[r²SCAN] cubic MnTi3 (Fm-3m): density = 4.99 g/cm³, energy above competing phases = -2 meV/atom, cohesive energy = 4.38 eV/atom, states at Fermi level = 0.93 per eV per atom
[HSE06] In5As3Se3 (Cm): net magnetic moment = 0.00 μB per atom
[r²SCAN] tetragonal Fe5B3 (I4/mcm): density = 7.22 g/cm³, cohesive energy = 5.48 eV/atom, states at Fermi level = 0.456 per eV per atom
[r²SCAN] (001) orthorhombic Ga3IrTb surface (Pnma): surface energy = 1.42 J/m²
[PBEsol, at the ground state's structure] rhombohedral GdKS2 (R-3m): estimated depth of Ce³⁺'s 5d level below the conduction band = 0.23 eV
[r²SCAN] hexagonal Cu3Ni2Ba (P6/mmm): density = 7.91 g/cm³, energy above competing phases = 98 meV/atom, cohesive energy = 3.75 eV/atom, states at Fermi level = 0.36 per eV per atom
[HSE06] triclinic VS2I2 (P-1): theoretical band gap = 1.99 eV
[r²SCAN] Ca3La2Ag3VF18 (Pm): volume = 13.5 Å³ per atom
[r²SCAN] (100) tetragonal InPd5P surface (P4/mmm): surface energy = 1.48 J/m²
[RPBE] CaMg8Ni4 (I4/mmm), (100) surface, slab: large: adsorption energy of H by RPBE = -0.60 eV, adsorption energy of CO by RPBE = -1.618 eV, adsorption energy of H less that of CO by RPBE = 1.02 eV
[HSE06] GeW2O8 (P2/c): theoretical band gap = 4.24 eV
[r2SCAN+rVV10] (001) orthorhombic Al7MgBa2 surface (C222): surface energy = 1.02 J/m²
[r2SCAN+rVV10] monoclinic bismuth telluride (P21/m): shear modulus = 13 GPa, Young's modulus = 33 GPa [experiment: Bi2Te3 (R-3m): shear modulus 18 GPa (polycrystal, 300 K, resonant ultrasound), Young's modulus 32.4 GPa (single crystal, bulk, nanoindentation)]
[r²SCAN] orthorhombic RhTi3N (Cmcm), N self-interstitial: binding energy of one added N atom = 1.31 eV, volume that one added N atom takes up = 4.0 Å³, change of the cell's net moment with one N atom added = 0.00 μB
[HSE06] CsTaI6 (C2/c): theoretical band gap = 1.65 eV
[the study of adsorption in HSE06+D4 (starting from r2SCAN's structures)] (110) cubic AlRu2Ge surface (Fm-3m): adsorption energy of H by HSE06+D4 = -0.74 eV, adsorption energy of CO by HSE06+D4 = -2.35 eV, adsorption energy of H less that of CO by HSE06+D4 = 1.61 eV